Calculated properties

ZrSi2 [Cmcm] by GGA-PBE → length of lattice vector a 3.705 Å, lattice parameter b 14.80 Å, c 3.677 Å, ρ_calc 4.856 g/cm³, mean nearest-neighbour distance 2.584 Å, shortest interatomic distance 2.419 Å; vs lab value: a = 3.706, b = 14.735, c = 3.672 Å (diffraction, on the paper's own axes), density 4.88 g/cm³ (orthorhombic, theoretical density)